First-principles data

Ti2Au (I4/mmm); GGA-PBEsol; heat of formation: -0.37 eV/atom
chalcopyrite copper gallium diselenide (I-42d), under an applied pressure of 4 GPa; MS1; calculated VBM–CBM gap: 0.64 eV [experiment: CuGaSe2 (chalcopyrite, I-42d) at ambient pressure: band gap = 1.67 eV (direct)]
HfCu₂Ba₂Se₃S₂ (C2/m); SOGGA; mixing energy relative to Ba₂Cu₂HfS₅ and Ba₂Cu₂HfSe₅ in the C2/m structure: 5.669 meV atom⁻¹
AlCu₄Y (F-43m); MS2; density of states within about 0.2 eV of the Fermi energy: 0.129 states/eV per atom
ZnTiF6 (Fm-3m); MS-PBEl; V/N: 15.2 Å³ per atom
WLiRbO₄ (I-4); GGA-PBEsol (remark: without LO-TO splitting); ω_max(Γ): 945 cm^-1
Hg3S2Se (P63mc); r²SCAN (remark: without LO-TO splitting); ω_max(Γ): 269 cm^-1
Co2Pd3Pt3 (Fmmm); GGA-PBEsol; bulk modulus B: 235 GPa
InAlGa₄Ni₆ (I4/mmm); HSE; density of states within about 0.4 eV of the Fermi energy: 0.287 states/eV per atom
SrSbNO₂ (Ima2); DD-RSH-CAM+SOC; calculated VBM–CBM gap: 1.44 eV
CuAgPS₄ (I-4); GGA-PBEsol; elastic constant C33: 52.61 GPa; elastic constant C44: 15.93 GPa; isotropic Poisson ratio (VRH): 0.368; speed of sound (longitudinal, polycrystalline): 3.985 km s⁻¹; vt (polycrystal): 1.819 km s⁻¹; ΘD (elastic): 221.8 K
AlWO₄ (C2/m), +1% (001) biaxial strain; HSE; unit-cell parameter a: 9.187 Å; unit cell dimension b: 5.764 Å; unit-cell parameter c: 4.509 Å; calculated density: 7.652 g cm⁻³; mean NN distance: 1.900 Å; shortest O–neighbor distance in the first coordination shell: 1.889 Å [experiment: AlWO4 (C2/m): a = 9.069, b = 5.705, c = 4.541 Å (X-ray diffraction, on the paper's own axes); unstrained AlWO4 (C2/m): density = 7.69 g/cm³ (single crystal)]